[GGA-PBEsol] wurtzite CdS (P63mc), +2% uniaxial deformation along [11-20] (remark: without LO-TO splitting): top zone-centre optical mode = 294 cm-1 [experimental value: CdS (F-43m): highest zone-centre phonon 246 cm⁻¹ (film, 4.1 nm, 100 K, in situ resonant Raman)]